Computed values

compound & symmetry & system & theory & remark & result & expt. \\
\hline
rhombohedral gallium phosphide & R-3m & at 8 GPa & r2SCAN+D3(BJ) & - & V/N 18.8 Å³ per atom & GaP (F-43m) at ambient pressure: volume = 20.24 Å³/atom (diffraction) \\
orthorhombic titanium monosilicide & Cmmm & +1% [010] uniaxial strain & DFT (PBEsol) & without LO-TO splitting & maximum zone-center phonon frequency (no LO-TO splitting) 367 cm⁻¹ & - \\
cubic SrZrO3 & Pm-3m & - & revPBE & - & V/N 14.7 Å³ per atom & SrZrO3 (Pnma): volume = 13.79 Å³/atom (diffraction) \\
ottemannite tin sesquisulfide & - & - & DFT-LDA & - & directionally averaged hole effective mass (harmonic mean) 0.705 m₀ & - \\
trigonal Al2In3BN6 & P3m1 & - & r2SCAN meta-GGA & - & average electron effective mass 0.16 m₀ & - \\
trigonal ordered Ga0.5Al0.5N & P3m1 & - & RPBE & - & calculated lowest direct bandgap 2.361 eV & - \\
tetragonal Zn2Na2CSe & P4mm & - & vdW-DF-cx & - & average electron effective mass 0.12 m₀ & - \\
LiF & Fm-3m & at 10 GPa & r2SCAN meta-GGA & - & a-axis lattice constant 3.848 Å; calculated density 3.025 g/cc; mean nearest-neighbor separation 1.924 Å; shortest F nearest-neighbour distance 1.924 Å; distance from F to its farthest first-shell neighbor 1.924 Å; ΔV/V -9.568 % & LiF (Fm-3m) at ambient pressure: a = 4.03 Å (298 K, x-ray diffraction), density = 2.64 g/cm³ (single crystal, 295.4 K) \\
Ni2CuSn & F-43m & at 4.5 GPa & MACE-MPA-0 (machine-learned potential) & - & V/N 13.0 Å³ per atom & Ni2CuSn (Fm-3m) at ambient pressure: volume = 13.05 Å³/atom (diffraction) \\
orthorhombic ZrGeSi & F222 & at the lattice parameters of TiGeSi & r2SCAN meta-GGA & - & calculated band gap 0.00 eV & - \\
rhombohedral B5P3As2 & R3m & +3% isotropic strain within the (0001) plane & SCAN & - & average electron effective mass 0.34 m₀ & - \\
B2 CoAl & Pm-3m & at 5 GPa & revPBE & - & density of states within about 0.2 eV of the Fermi energy 0.436 states/eV per atom; average band velocity magnitude at EF 3.105 10⁵ m/s & - \\
tetragonal dinickel boride & I4/mcm & -1% isotropic strain within the (110) plane & DFT (PBE) & - & a-axis lattice constant 4.970 Å; unit-cell edge length c 4.222 Å; calculated density 8.167 g/cc; mean nearest-neighbor separation 2.122 Å; shortest B nearest-neighbour distance 2.111 Å; distance from B to its farthest first-shell neighbor 2.139 Å & unstrained Ni2B (C16, I4/mcm): a = 4.991, c = 4.247 Å; unstrained Ni2B (CuAl2 type, I4/mcm): density = 7.9 g/cm³ \\
rutile tin dioxide & P42/mnm & - & rigid-ion Morse (force field) & - & V/N 12.0 Å³ per atom & volume = 11.92 Å³/atom (diffraction) \\
monoclinic TaGaCl8 & P2 & - & LAK & doubtful: it includes the strain energy of another functional's geometry & formation energy from the elements -1.56 eV atom⁻¹ & - \\
KEuHfNbO6 & P42/mmc & - & SevenNet-0 (machine-learned potential) & - & transverse acoustic velocity vT in polycrystalline form 3.707 km/s; Debye temperature ΘD from the average sound velocity 511.9 K & - \\
2H-aluminum nitride & - & +3% [11-20] uniaxial strain & MEAM (force field) & - & energy relative to the unstrained structure 3.194 meV atom⁻¹; uniaxial stress (tension positive) 2.713 GPa & - \\
cubic Mg2Pt & Fm-3m & at the lattice parameters of PtIn2 & DFT (PBEsol) & - & lowest zone-center optical phonon frequency (negative if imaginary) 167.3 cm⁻¹ & - \\
wurtz-stannite SnCdLi2S4 & - & +1.2% isotropic strain within the (001) plane & DFT (PBEsol) & - & calculated band gap 1.84 eV & unstrained SnCdLi2S4 (orthorhombic, Pmn21): band gap = 3.26 eV \\
trigonal MoTaVC3 & P3m1 & - & SevenNet-l3i5 (machine-learned potential) & - & B0 306 GPa & - \\
orthorhombic ordered Si0.25Ge0.75O2 & Immm & at 3 GPa & DFT (PBEsol) & - & distance from O to its farthest first-shell neighbor 1.911 Å; ΔV/V -1.213 % & - \\
rhombohedral ordered Cd0.5Zn0.5Te & R3m & - & revTPSS & - & calculated lowest direct bandgap 0.926 eV & - \\
orthorhombic ordered Si0.5Ge0.5 & Pmc21 & - & MACE-MPA-0 (machine-learned potential) & - & formation energy from the elements 0.01 eV atom⁻¹ & - \\
B2 ruthenium aluminide & - & +2% [111] uniaxial strain & DFT (PBEsol) & - & V/N 13.4 Å³ per atom & unstrained RuAl (Pm-3m): volume = 13.39 Å³/atom (diffraction) \\